Experiment gives the (110) surface of GaP (F-43m) an electron affinity of 3.74 eV ((110) face, photoemission ionisation energy less the band gap).
Task: estimate the PBEsol result for the cubic gallium(III) phosphide (110) surface (slab thickness = 11.5 Å).
Answer: EA 4.3 eV

Task: estimate the HSEsol result for a free-standing 2D crystal of TlGaSeTe (space group R3m) (1 monolayer) (remark: doubtful).
Answer: EA 3.7 eV

Q: What does PBE give for the (11-20) surface of PtCoOSe (space group R3m) (6.3 Å film)?
A: The EA is 5.0 eV.

Q: What does PBE give for the (001) surface of CsI3 (space group Pnma) (5.0 Å film)?
A: The EA is 3.9 eV.

Experiment gives NaCl (Fm-3m) an electron affinity of 0.8 eV (published photoelectric threshold minus luminescence-excitation gap).
Task: estimate the PBE result for the B1 table salt (110) surface (slab thickness = 4.0 Å).
Answer: EA 2.0 eV

In experiments on ZrO2 (phase not stated), the electron affinity is 2.5 eV.
Task: estimate the PBE result for the monoclinic zirconium dioxide (001) surface (space group P21/c) (slab thickness = 10.4 Å).
Answer: EA 3.4 eV

Q: What does PBE give for the (110) surface of rock-salt SrS (space group Fm-3m) (12.9 Å film)?
A: The EA is 1.9 eV.

Q: What does WC give for a free-standing 2D crystal of Sn3SSe5 (remark: doubtful)?
A: The EA is 5.0 eV.